Computed values

| compound | symmetry | case | theory | result | measured |
|---|---|---|---|---|---|
| monoclinic magnesium zinc oxide (MgZn₃O₄) | Pm, no. 6 | - | PBEsol+D3 | mean electron mass 0.20 electron masses | - |
| monoclinic barium iron oxide (Ba₄Fe₂O₇) | P2₁/c, no. 14 | - | PBE+U | volume 16.9 Å³ per atom | - |
| Ga2AlP2Sb | P3m1 | on the lattice of Ga2AlAs2Sb | LDA | shear modulus (Hill average) 39.21 GPa; Young's modulus (Hill average) 94.12 GPa; elastic constant C11 107.9 GPa; elastic constant C12 29.43 GPa; elastic constant C13 18.62 GPa; elastic constant C33 121.7 GPa | - |
| rhombohedral Zn₂AsBr | R-3m, no. 166 | - | PBE | calculated band gap 0.00 eV | - |
| diamond cubic tin | - | biaxially strained by +1% in the (001) plane | PBE | volume 37.2 Å³ per atom | unstrained Sn (Fd-3m): volume = 34.19 Å³/atom (diffraction) |
| hexagonal cesium niobium aluminum carbide (Cs₃NbAl₂C₃) | P-62m, no. 189 | - | PET-OMat-S (machine-learned potential) | volume 22.7 Å³ per atom | - |
| rhombohedral Ga₃PO₇ | R3m, no. 160 | (0001) plane strained biaxially by +3%, remaining dimensions unchanged | HSE06@PBE | calculated smallest direct gap 4.214 eV | - |
| rhombohedral BFO | R3c, no. 161 | NM calculation | AM05 | density of states within about 0.2 eV of the Fermi level 1.049 states/eV per atom | - |
| tungsten rhenium sulfide (WReS₄) | - | isolated sheet | MS2 | density of states within about 0.2 eV of the Fermi level 0.521 states/eV per atom | - |
| tetragonal Ni₄AgCuSn₂ intermetallic | P4/mmm, no. 123 | biaxially strained by -1% in the (100) plane | SevenNet-l3i5 (machine-learned potential) | energy relative to the unstrained cell 1.543 meV/atom; mean in-plane stress, positive in tension -1.791 GPa | - |
| Sr2InVO6 | Fm-3m | - | PBE+D2 | volume 12.7 Å³ per atom | - |
| monoclinic sodium orthothioborate | C2/c, no. 15 | - | HSE06@PBE | calculated smallest direct gap 3.792 eV | - |